Compound; Space group; observed; Method; Remark; Result
Ag2PdIrF8; P-1, no. 2; -; DFT-HSE06; -; theoretical E_g^dir 1.73 eV
Cs2RbScBr6; Pmmn, no. 59; -; DFT-HSE06; -; "theoretical E_g^dir 4.72 eV; theoretical electronic band gap E_g with SOC included 4.64 eV"
C13H10CrO5S; P-1; -; DFT-HSE06; -; "theoretical E_g^dir 2.70 eV; theoretical electronic band gap E_g with SOC included 2.69 eV"
Ca3Bi2Te6; R-3m, no. 166; -; DFT-HSE06; -; "theoretical E_g^dir 1.35 eV; theoretical electronic band gap E_g with SOC included 0.24 eV; theoretical minimum direct band gap with spin-orbit coupling 0.24 eV"
Cs3RbCu2P2; Pm, no. 6; -; r²SCAN+rVV10; -; theoretical E_g^dir 1.10 eV
TiMn2P12; C2/c, no. 15; -; DFT-HSE06; -; theoretical E_g^dir 0.68 eV
Rb3(B12H12)At; R-3m, no. 166; -; DFT-HSE06; -; "theoretical E_g^dir 5.25 eV; theoretical electronic band gap E_g with SOC included 4.51 eV; theoretical minimum direct band gap with spin-orbit coupling 4.51 eV"
HfTaO3N; P21, no. 4; Ta0.5Hf0.5N0.5O1.5 (alloy, P21/c): smallest direct gap 2.66 eV (diffuse reflectance), band gap 2.27 eV (diffuse reflectance); DFT-HSE06; -; "theoretical E_g^dir 4.25 eV; theoretical electronic band gap E_g with SOC included 4.16 eV; theoretical minimum direct band gap with spin-orbit coupling 4.24 eV"
AgTiPS5; P-1, no. 2; -; DFT-HSE06; -; "theoretical E_g^dir 1.76 eV; theoretical electronic band gap E_g with SOC included 1.64 eV"
Ca2RuP4; P21/c, no. 14; -; DFT-HSE06; -; "theoretical E_g^dir 1.09 eV; theoretical electronic band gap E_g with SOC included 0.78 eV"
KNaNp2Br8; P-1, no. 2; -; DFT-HSE06; -; theoretical E_g^dir 3.19 eV
C16H6AuCuF10N2; P1; -; DFT-HSE06; -; "theoretical E_g^dir 3.73 eV; theoretical electronic band gap E_g with SOC included 3.62 eV; theoretical minimum direct band gap with spin-orbit coupling 3.62 eV"
WTeO6; P21/c; -; DFT-HSE06; -; "theoretical E_g^dir 3.34 eV; theoretical electronic band gap E_g with SOC included 3.33 eV; theoretical minimum direct band gap with spin-orbit coupling 3.34 eV"
KNaPaCl6; P-31c; -; r²SCAN+rVV10; -; "theoretical E_g^dir 1.37 eV; theoretical electronic band gap E_g with SOC included 1.09 eV"
Zr2Ru3Sb2; R3m, no. 160; -; DFT-HSE06; -; "theoretical E_g^dir 1.34 eV; theoretical electronic band gap E_g with SOC included 1.15 eV; theoretical minimum direct band gap with spin-orbit coupling 1.29 eV"
Rb2SrCeTe4; P2/m, no. 10; -; DFT-HSE06; -; "theoretical E_g^dir 1.41 eV; theoretical electronic band gap E_g with SOC included 0.89 eV; theoretical minimum direct band gap with spin-orbit coupling 1.13 eV"
SrTm2O4; Pnma; -; DFT-r2SCAN; 4f levels left out; theoretical E_g^dir 4.38 eV
TlBe2F5; C2/c, no. 15; -; DFT-HSE06; -; "theoretical E_g^dir 6.81 eV; theoretical electronic band gap E_g with SOC included 5.76 eV; theoretical minimum direct band gap with spin-orbit coupling 6.43 eV"
BaBe2Si2O7; Pmn21, no. 31; -; DFT-HSE06; -; "theoretical E_g^dir 7.98 eV; theoretical electronic band gap E_g with SOC included 7.64 eV"
Li4VN3; Ibca, no. 73; -; DFT-HSE06; -; "theoretical E_g^dir 3.15 eV; theoretical electronic band gap E_g with SOC included 3.06 eV"
MnV3O9; C2/c, no. 15; -; DFT-HSE06; -; theoretical E_g^dir 2.66 eV
NaBaUCl6; P-31c, no. 163; -; DFT-HSE06; -; theoretical E_g^dir 3.35 eV
BaMnSbF; P4/nmm, no. 129; -; DFT-HSE06; -; "theoretical E_g^dir 1.55 eV; theoretical electronic band gap E_g with SOC included 1.45 eV"
Rb2BiWO4(PO4); Ibca; -; DFT-HSE06; -; "theoretical E_g^dir 5.47 eV; theoretical electronic band gap E_g with SOC included 4.69 eV; theoretical minimum direct band gap with spin-orbit coupling 4.79 eV"
K2TlMoCl8; P2/m; -; DFT-HSE06; -; theoretical E_g^dir 1.75 eV
CoSn2Br6; C2/c, no. 15; -; r²SCAN+U+rVV10; -; "theoretical E_g^dir 2.07 eV; theoretical electronic band gap E_g with SOC included 2.03 eV"
PNF2; Cmc21, no. 36; -; GW (G0W0@r²SCAN); -; "theoretical E_g^dir 9.66 eV; quasiparticle renormalization factor Z at the VBM 0.82; Z factor at the conduction band edge 0.87"
Cu3ZnMn4O12; Im-3, no. 204; -; r²SCAN+U; -; theoretical E_g^dir 0.72 eV
Na2FeAlSi4O12; C2, no. 5; -; DFT-HSE06; -; theoretical E_g^dir 4.33 eV
Ruddlesden–Popper Cs2SnI2Cl2; -; optical gap 2.62 eV, optical gap 2.62 eV (powder, diffuse reflectance); DFT-HSE06; -; "theoretical E_g^dir 2.02 eV; theoretical electronic band gap E_g with SOC included 1.84 eV; theoretical minimum direct band gap with spin-orbit coupling 1.84 eV"
CaMg2(SO4)3; P63/m, no. 176; -; GW (G0W0@r²SCAN); -; "theoretical E_g^dir 9.86 eV; quasiparticle renormalization factor Z at the VBM 0.82; Z factor at the conduction band edge 0.88"
RaTaF7; P21/m, no. 11; -; DFT-HSE06; -; "theoretical E_g^dir 8.07 eV; theoretical electronic band gap E_g with SOC included 7.95 eV; theoretical minimum direct band gap with spin-orbit coupling 8.03 eV"